Simulation summary

formula & space group & system & method & remark & result & experiment \\
\hline
hexagonal CuPb$_{3}$Zr$_{5}$ & P6$_{3}$/mcm, No. 193 & pressure: 0.5 GPa & EAM (force field) & doubtful: it relaxed to a cell whose proportions differ from the given one's by over 8% & volume 26.1 Å³/atom & - \\
tetragonal MoTa$_{2}$W$_{2}$ & I4mm, No. 107 & (001) plane strained biaxially by +2% & DFT-PBE & - & strain normal to the (001) plane -1.523 % & - \\
cubic O$_{3}$SrTa & - & - & DFT-PBEsol & - & density 8.071 g/cm³; mean distance to the nearest neighbour 2.178 Å; lattice constant a 4.023 Å; mean distance from the Ta site to its 6 nearest neighbours 2.012 Å & O3SrTa (Pm-3m): a = 4.05 Å (film, 74 nm, FFT of cross-sectional TEM image) \\
monoclinic CdO$_{7}$Si$_{2}$Sn & C2, No. 5 & - & MACE-MPA-0 (machine-learned potential) & without LO-TO splitting & top optical phonon 1027 cm-1 & - \\
In2AlP2As & P3m1 & -1.5% biaxial strain in the (0001) plane & DFT-PBE & - & lattice constant a 4.099 Å; lattice constant c 10.26 Å; density 4.378 g/cm³; mean distance to the nearest neighbour 2.478 Å; shortest distance from P to its first shell of neighbours 2.372 Å; longest distance from P to its first shell of neighbours 2.566 Å & - \\
ordered InGa$_{0.5}$Al$_{0.5}$O$_3$ & Cm & uniaxially strained by +2.25% along [010] & MACE-MPA-0 (machine-learned potential) & - & energy relative to the unstrained cell 3.307 meV/atom; uniaxial stress, positive in tension 3.813 GPa & - \\
hexagonal CaNi$_{5}$ & P6/mmm, No. 191 & - & DFT (LDA) & doubtful & volume 12.6 Å³/atom & - \\
wurtzite aluminum antimonide & - & - & GW (G0W0@LDA) & - & theoretical band gap 1.33 eV & AlSb (F-43m): band gap 1.62 eV (300 K) \\